Computed values

Within MACE-MPA-0 (machine-learned potential), ZnSiN2 (zinc silicon nitride) (R3m) (keeping the ZnGeN2 lattice) (remark: without LO-TO splitting) is found to have an ω_max(Γ) of 878 cm⁻¹.
wurtzite gallium antimonide (uniaxial strain ε = -1% along [11-20]) was studied in PW91 (remark: without LO-TO splitting), where its ω_max(Γ) equals 219 cm⁻¹. Experiment gives GaSb (F-43m) a highest zone-centre phonon of 226 cm⁻¹ (by Raman scattering, on a bulk sample).
Hf3ZrSi4 (Pmm2) was studied in PET-OMat-S (machine-learned potential) (remark: without LO-TO splitting), where its ω_max(Γ) equals 346 cm⁻¹.
NbTaLi2O6 (P4/mmm) was studied in DFT-LDA (remark: without LO-TO splitting), where its ω_max(Γ) equals 930 cm⁻¹.